Computed values

At the PBE level, a (11-20) surface slab of Ga3Al2Sb5 (approx. thickness: 9 Å, orientation: {110} (parent cubic basis)) shows a VBM depth below vacuum of 4.66 eV.
At the PBEsol level, a silver diphosphide(001) slab in P21/c (10.7 Å thick layer) shows a VBM depth below vacuum of 5.14 eV.
According to PBEsol, the (11-20) surface of MgZnO2 in P3m1 (8.2 Å film) has a VBM depth below vacuum of 5.76 eV.
According to PBE, the (10-10) surface of wurtzite CdSe in P63mc (3.8 Å film) has a VBM depth below vacuum of 5.64 eV. Experimentally, CdSe (P63mc) has an ionisation energy of 6.6 eV (photoemission threshold).
According to HSE06@PBE, a 2D sheet of indium monoselenide in R3m (2L) has a VBM depth below vacuum of 6.02 eV.
According to revPBE+D3(BJ), a La2GaAlO6(100) slab in I4/m (10.8 Å thick layer) has a VBM depth below vacuum of 6.06 eV.
According to HSE06@PBE, a 2D sheet of Ge2TeSe has a VBM depth below vacuum of 4.56 eV.
At the PBEsol level, a niobium nitride(110) slab in I41md (7.1 Å thick layer) shows a VBM depth below vacuum of 2.84 eV.
According to r2SCAN, a Ge3Si(100) slab in P-4m2 (hydrogen-terminated film, 13.9 Å thick) has a VBM depth below vacuum of 4.51 eV.
At the WC level, an Y2ScAlO6(11-20) slab in P-6m2 (3.5 Å thick layer) shows a VBM depth below vacuum of 5.79 eV.
At the HSE06@PBE level, a 2D sheet of In2TeSe in P3m1 (2L) shows a VBM depth below vacuum of 5.53 eV.
At the PBEsol level, a trigonal tellurium(0001) slab (5.9 Å thick layer) shows a VBM depth below vacuum of 5.70 eV. When Te (P3121) is measured, the ionisation energy is 4.9 eV (photoemission threshold).
At the HSE06 level, an anatase-type tin dioxide(001) slab (5.2 Å thick layer) (remark: doubtful: the step to a band edge, which was taken from another method's bands, may not hold here) shows a VBM depth below vacuum of 7.53 eV. Experimentally, SnO2 (P42/mnm) has an ionisation energy of 7.9 eV.
According to PBEsol, a ScInN2(110) slab in P4/mmm (4.5 Å thick layer) has a VBM depth below vacuum of 3.87 eV.
At the PBE+D3(BJ) level, a GeSiO4(100) slab in Cmmm (12.3 Å thick layer) shows a VBM depth below vacuum of 8.03 eV.
At the PBE level, a SnGeO4(001) slab in P21/c (9.9 Å thick layer) shows a VBM depth below vacuum of 7.55 eV.
At the rev-vdW-DF2 level, a 2D sheet of Hf3S4Se2 in C2/m (2L) shows a VBM depth below vacuum of 6.09 eV.
According to BLYP, the (001) surface of wolframite InTaO4 in P2/c (10.3 Å film) has a VBM depth below vacuum of 6.40 eV.
According to PBEsol, a Ge2N2O(010) slab in Cmc21 (5.8 Å thick layer) has a VBM depth below vacuum of 6.45 eV.
At the PBEsol level, a Sc3C2F(11-20) slab in P-3m1 (5.0 Å thick layer) shows a VBM depth below vacuum of 3.45 eV.
At the r2SCAN level, a SnSi2Ge3(100) slab in Pmn21 (hydrogen-terminated film, 8.1 Å thick) shows a VBM depth below vacuum of 4.71 eV.
According to LDA, a BeZnO2(110) slab in I-42d (9.1 Å thick layer) has a VBM depth below vacuum of 6.76 eV.
According to vdW-DF-cx, a 2D sheet of SnGeSe2 in P21/m (1L nanosheet) (remark: doubtful) has a VBM depth below vacuum of 4.36 eV.
At the HSE06@PBE level, a 2D sheet of Mo4Te3SSe4 (remark: doubtful) shows a VBM depth below vacuum of 5.06 eV.
At the PBE+D3(BJ) level, a 2D sheet of Mo2S3Se in C2/m (2L) shows a VBM depth below vacuum of 5.63 eV.
According to PBE, a CuPt-ordered InGaSb2(11-20) slab (4.5 Å thick layer) has a VBM depth below vacuum of 4.83 eV.
At the LDA level, a zirconium disulfide(100) slab in Pca21 (12.8 Å thick layer) shows a VBM depth below vacuum of 4.54 eV. When ZrS2 (P-3m1) is measured, the ionisation energy is 6.9 eV (single crystal, (001) face, photoemission threshold).
At the LDA level, a pyrite iron disulfide(001) slab in Pa-3 (5.3 Å thick layer) (remark: doubtful) shows a VBM depth below vacuum of 5.13 eV.
According to HSEsol, the (11-20) surface of SnPbSTe in R3m (8.8 Å film) has a VBM depth below vacuum of 4.98 eV.
According to r²SCAN+D3(BJ), a sheet of TiSn3S7Se in Cm (2 layers) (remark: doubtful) has a VBM depth below vacuum of 6.79 eV.
According to PBE, the (11-20) surface of Cd2Zn3S4Te in R3m (6.1 Å film) has a VBM depth below vacuum of 5.61 eV.
According to PBEsol, a SiGe(010) slab in C2/c (hydrogen-terminated film, 11.8 Å thick) has a VBM depth below vacuum of 4.44 eV.